First-principles data

## InGa₂Al₃As₄Sb₂ (Cm)
HSE06 results
calculated Eg (direct): 0.827 eV

## orthorhombic InS
MN12-SX results
calculated Eg (direct): 2.142 eV
experimental value: smallest direct gap 2.58 eV (orthorhombic, single crystal, 10 K, optical absorption)

## CdZn2SSe2 (I-4m2)
PBEsol+D3 results
calculated Eg (direct): 1.260 eV

## ordered Sr₀.₅Ba₀.₅O₂ (C2/m)
vdW-DF2 results
calculated Eg (direct): 2.802 eV

## Sr2ScNbO6 (C2/m), +3.6% shear strain between [001] and [010]
SCAN0 results
calculated Eg (direct): 5.672 eV

## ordered W₀.₅Mo₀.₅O₃ (R3m), +2% uniaxial strain along [0001]
AM05 results
calculated Eg (direct): 1.919 eV

## PtS (P42/m), -4.5% uniaxial strain along [110]
TPSSh results
calculated Eg (direct): 0.929 eV
experimental value: unstrained PtS (P42/mmc): band gap 0.64 eV (thermal gap)

## WMo₂Se₂Te₄ (P6̄m2), -4.5% biaxial strain in the (0001) plane, other dimensions held
rVV10 results
calculated Eg (direct): 0.814 eV

## ordered Mg₀.₂₅Hg₀.₇₅Se₀.₂₅S₀.₂₅Te₀.₅ (Pm)
HSEsol results
calculated Eg (direct): 0.376 eV

## ordered Mo₀.₅W₀.₅SSe (Cm)
HSE06 results
calculated Eg (direct): 1.966 eV
experimental value: Mo0.5W0.5SSe (alloy, P63/mmc): optical gap 1.74 eV (nanostructure, UV-Vis absorbance)

## Rh2O3(II)-type In₂O₃, +1.5% uniaxial strain along [010]
GW (G₀W₀@PBE) results
calculated Eg (direct): 1.780 eV
experimental value: unstrained In2O3 (cubic, Ia-3): band gap 2.8 eV (direct)

## K2Na2HgAs2 (R-3m)
GW (G₀W₀@HSE06) results
calculated Eg (direct): 1.816 eV